First-principles data

Crystal, Symmetry, Theory, Calculated Eg^dir [eV], Calculated E_gap with SO coupling [eV], measured
ZnCd4Te5, "I-4, No. 82", HSE06, 1.63, 1.33, "Cd0.8Zn0.2Te (alloy, F-43m): optical gap 1.57 eV (300 K, transmission cut-on energy, optical transmission); ZnCd4Te5 (alloy, F-43m): band gap 1.57 eV (300 K, optical transmission cut-on)"